First-principles data

Crystal; Space group; System; Functional; Remark; Volume [Å³ per atom]; measured
triclinic C12H10Cl2ZnN2O4; #2; under uniaxial strain of +3% in the [100] direction; PET-MAD-S 1.6+D3(BJ) (machine-learned potential); -; 10.5; -
orthorhombic MgPb4Zn2Te7; #44; -; DFT (r2SCAN); -; 39.1; -
Ag2ZnSiSSe3; Cm; Cm order with 67% unlike pairs; DFT (r2SCAN); -; 23.2; -
MnReB8; P2/m; -; hybrid DFT (HSE06); doubtful; 7.7; -
rhombohedral Sn2GeS6; #148; -; optPBE-vdW; -; 23.1; -
rhombohedral Sn3Si3C8; #160; under 6 GPa; PET-MAD-S 1.6 (machine-learned potential); -; 11.8; -
monoclinic GeGa2S4; #12; -; PET-MAD-S 1.6 (machine-learned potential); -; 21.3; -
rhombohedral SrCr4Se8; #166; ferromagnetic order; DFT (r2SCAN); -; 25.3; -
monoclinic CoAsS (cobalt sulfarsenide); #14; -; DFT (PBEsol); -; 14.3; CoAsS (Pca21): volume 14.51 Å³/atom (diffraction)
hexagonal W3Co2Al3; #189; -2.4% biaxial strain parallel to (11-20); DFT (PBEsol); -; 14.0; -
tetragonal Au2InSn; #123; -; TM; -; 20.5; -
Co3Pd; Pmmn; -; EAM (force field); -; 12.2; -
Na2CuSnCl6; R3; at 1 GPa; DFT (r2SCAN); -; 23.1; -
trigonal BiSF; #156; -; SevenNet-l3i5+D3(BJ) (machine-learned potential); -; 20.1; -
KMg4As3; R-3m; -; hybrid DFT (HSE06); -; 25.1; -
monoclinic La3Au2Pb4; #12; -; DFT (r2SCAN); -; 29.8; -
HgTe; P42/mnm; -; PET-OMat-S (machine-learned potential); -; 39.1; HgTe (F-43m): volume 34.01 Å³/atom (diffraction)
tetragonal Fe4Co2PdNi; #99; under uniaxial strain of -1% in the [110] direction; DFT (PBEsol); -; 11.5; -
orthorhombic CdZn3Se3Te; #44; -; DFT (r2SCAN); -; 25.6; -
monoclinic Pb4CdTe5; #12; under 6 GPa; PET-OMat-S (machine-learned potential); -; 30.3; -
hexagonal BaAl2O4 (barium aluminate); #182; -; PET-MAD-S 1.6 (machine-learned potential); -; 14.9; volume 14.88 Å³/atom (diffraction)
orthorhombic Hf7AlC2N2; #25; -; PET-OMat-S (machine-learned potential); -; 15.5; -
rhombohedral TaAl5; #155; -; hybrid DFT (HSE06); -; 16.1; -
tetragonal Ba2RuNbO6; #123; ordered, space group P4/mmm, 33% unlike pairs; PET-OMat-S (machine-learned potential); -; 13.8; -